DFT results

At the PET-MAD-S 1.6 (machine-learned potential) level, rhombohedral PtCu<sub>3</sub>RuTa (space group R3m) shows a V/N of 13.4 Å³ per atom. At the PBEsol level, tetragonal Pd<sub>4</sub>Zr<sub>3</sub>Sb<sub>4</sub> (space group I-42m) shows a V/N of 22.4 Å³ per atom. According to r2SCAN+D3(BJ), C26H28N4O2 (space group P21/c) has a V/N of 8.8 Å³ per atom. Experiment gives C26H28N4O2 (P21/c) a volume of 9.32 Å³/atom (243 K, diffraction). According to HSE06, tetragonal ZrGeO<sub>4</sub> (space group P4/nbm) (-1% isotropic strain within the (001) plane) has a V/N of 10.1 Å³ per atom. In the lab, unstrained ZrGeO4 (I41/a) shows a volume of 10.41 Å³/atom (diffraction). At the r2SCAN+rVV10 level, Ag2PdHg2Cl8 (space group C2/m) shows a V/N of 25.0 Å³ per atom. At the PBEsol level, orthorhombic CuGe<sub>4</sub>Se<sub>5</sub> (space group Immm) shows a V/N of 20.1 Å³ per atom. At the PBEsol level, L12 TiPd3 (space group Pm-3m) (-3.6% uniaxial strain along [111]) shows a V/N of 14.2 Å³ per atom. When unstrained TiPd3 (Pm-3m) is measured, the volume is 13.94 Å³/atom (diffraction). At the r²SCAN level, monoclinic CmS<sub>2</sub> (space group P2<sub>1</sub>/m) shows a V/N of 20.8 Å³ per atom. At the HISS level, monoclinic HgAu<sub>4</sub>Hf (space group C2/m) shows a V/N of 18.7 Å³ per atom. According to PBEsol, tetragonal Cu<sub>4</sub>CdS<sub>5</sub> (space group I-4) has a V/N of 18.3 Å³ per atom. At the r²SCAN level, stannite-type ZnCu<sub>2</sub>GeSe<sub>4</sub> (at 2 GPa) shows a V/N of 21.2 Å³ per atom. When ZnCu2GeSe4 (I-42m) at ambient pressure is measured, the volume is 21.73 Å³/atom (diffraction). At the PBEsol level, rhombohedral Zn<sub>3</sub>Li<sub>4</sub> (space group R-3m) (R-3m starting geometry) shows a V/N of 14.6 Å³ per atom.